- InGa₃SeS₃ in No. 156: PET-OMAD-S+D3(BJ) (machine-learned potential) bulk modulus 40 GPa
- SnGeO₄ in No. 31, +2% uniaxial strain along [100]: rigid-ion Morse (force field) elastic strain energy 4.567 meV/atom, uniaxial normal stress (compression negative) 6.790 GPa
- Sn4Ge4Se7Te in Pm: HSE06@PBE theoretical bandgap energy 1.1 eV
- zincblende AlAs in No. 216, at 3 GPa: GFN1-xTB (tight binding) volume 21 Å³/atom [observed: AlAs (F-43m) at ambient pressure: volume = 22.67 Å³/atom (diffraction)]
- In₂PAs in No. 115: DFT (LDA) (remark: doubtful) arithmetic mean of the Voigt and Reuss shear moduli 28.94 GPa, Hill-averaged Young's modulus 75.20 GPa, elastic modulus C11 107.5 GPa, elastic modulus C12 31.13 GPa, elastic modulus C13 49.19 GPa, elastic modulus C33 87.72 GPa
- TaNbC₂ in No. 174, at 2 GPa: DFT (PBE) volume 12 Å³/atom
- ScAlN₂ in No. 156, +3% biaxial strain in the (0001) plane: DFT (PBE) strain perpendicular to the (0001) plane -4.735 %
- FeCo₇ in No. 35: MACE-MPA-0 (machine-learned potential) volume 11 Å³/atom
- Cu₃In₂GaSe₆ in No. 115, -0.5% biaxial strain in the (001) plane: DFT (PBEsol) elastic strain energy 0.284 meV/atom, mean in-plane stress σ∥ (positive = tensile) -0.348 GPa
- LuIn₂GaO₆ in No. 187: DFT (r2SCAN) heat of formation -2.3 eV per atom
- rock-salt ScN in Fm-3m, +3% biaxial strain in the (111) plane: DFT (r2SCAN) elastic strain energy 28.85 meV/atom, mean in-plane stress σ∥ (positive = tensile) 13.35 GPa
- Li₂PbSb₂O₇ in No. 139: DFT (PBE) (remark: doubtful: the gap is so narrow that the bands may be inverted) electron effective mass 0.34 mₑ